DFT results

| formula | space group | case | method | remark | maximum zone-center phonon frequency (no LO-TO splitting) [cm-1] | observed |
|---|---|---|---|---|---|---|
| nickel(II) tungstate | P2/c, no. 13 | - | PBEsol | not the ground state; without LO-TO splitting | 829 | highest zone-centre phonon 890 cm⁻¹ (wolframite, monoclinic P2/c, powder, Raman spectroscopy) |
| LiO8 | Cm | - | r2SCAN | doubtful: the cells may differ in a second way, such as a distortion that only some of them made, so their differences needn't come from the stated change; without LO-TO splitting | 1541 | - |
| Co$_{2}$Zn$_{2}$Ge | P-3m1, no. 164 | -2.4% uniaxial strain along [11-20], other dimensions held | r2SCAN | without LO-TO splitting | 317 | - |
| NbRh | P4/mmm, no. 123 | -0.8% biaxial strain in the (100) plane | PBEsol | without LO-TO splitting | 226 | - |
| NbRuNiAl | I-4m2, no. 119 | at 2 GPa | PBEsol | without LO-TO splitting | 345 | - |
| HfTiVN$_{3}$ | P3m1, no. 156 | +0.8% biaxial strain in the (0001) plane | PET-OMat-S (machine-learned potential) | without LO-TO splitting | 551 | - |
| MoAu$_{6}$Zn | P4/mmm, no. 123 | - | PBEsol | without LO-TO splitting | 161 | - |
| Au$_{6}$InSn | P-6m2, no. 187 | - | MACE-MPA-0 (machine-learned potential) | without LO-TO splitting | 132 | - |
| delta1-molybdenum mononitride | - | - | HSE06 | without LO-TO splitting | 531 | - |
| Al2Sc3N5 | C2/m | - | PET-MAD-S 1.6 (machine-learned potential) | without LO-TO splitting | 750 | - |
| hcp nickel | - | - | ADP (force field) | without LO-TO splitting | 325 | - |
| HgZnSe2 | P3m1 | on the lattice of HgZnS2 | PET-OMAD-S (machine-learned potential) | without LO-TO splitting | 277 | - |
| GaAlSb$_{2}$S$_{6}$ | R3m, no. 160 | - | rVV10 | without LO-TO splitting | 363 | - |
| GaIn3N4 | Pmn21 | - | GFN1-xTB (tight binding) | without LO-TO splitting | 460 | - |
| Cd$_{3}$Sn$_{3}$S$_{2}$Se$_{4}$ | P-3m1, no. 164 | - | PET-OMat-S (machine-learned potential) | without LO-TO splitting | 219 | - |
| TiGe | P2$_{1}$3, no. 198 | - | HSE06 | without LO-TO splitting | 305 | - |
| Eu2O2Se | P-3m1 | -3% uniaxial strain along [11-20] | PBEsol | without LO-TO splitting | 396 | - |
| Hf2ZrC2N | I4mm | - | PBEsol | without LO-TO splitting | 610 | - |
| chalcopyrite copper gallium disulfide | - | - | rev-vdW-DF2 | without LO-TO splitting | 340 | highest zone-centre phonon 372 cm⁻¹ (chalcopyrite, Raman spectroscopy) |
| BaBi$_{2}$O$_{4}$ | C2/m, no. 12 | at 6 GPa | HSE06+D3(BJ) | without LO-TO splitting | 697 | - |
| KHgInBr$_{6}$ | P312, no. 149 | - | r2SCAN | without LO-TO splitting | 179 | - |
| PtNi$_{2}$Ge$_{4}$ | R-3m, no. 166 | - | HSE06 | without LO-TO splitting | 267 | - |
| Cd$_{3}$ZnSe$_{3}$Te | Pm, no. 6 | - | Stillinger-Weber (force field) | without LO-TO splitting | 302 | - |
| carobbiite (potassium fluoride) | - | -0.8% biaxial strain in the (111) plane | r2SCAN | without LO-TO splitting | 203 | unstrained KF (Fm-3m): highest zone-centre phonon 185.8 cm⁻¹ |
| chalcopyrite BeGeN$_{2}$ | - | +0.8% biaxial strain in the (100) plane | r2SCAN | without LO-TO splitting | 776 | - |
| bismuth sulfide chloride | P3m1, no. 156 | - | LDA | without LO-TO splitting | 272 | - |
| Sr$_{2}$ZrTiN$_{4}$ | P4mm, no. 99 | - | PBEsol | without LO-TO splitting | 795 | - |
| RbRhTe$_{2}$ | R-3m, no. 166 | - | r2SCAN | without LO-TO splitting | 193 | - |
| BaCaNb$_{2}$O$_{6}$ | Fm-3m, no. 225 | at 7.5 GPa | HSE06 | without LO-TO splitting | 803 | - |
| TiAl3-type VPt$_{3}$ | - | - | MEAM (force field) | without LO-TO splitting | 289 | - |
| SrNiSi | P4/nmm, no. 129 | +1% biaxial strain in the (001) plane | CHGNet 0.3.0 (machine-learned potential) | doubtful: it relaxed to a cell whose proportions differ from the given one's by over 8%; without LO-TO splitting | 260 | - |
| O1-nickel dioxide | - | - | LDA | doubtful: it relaxed to a cell whose proportions differ from the given one's by over 8%; without LO-TO splitting | 660 | - |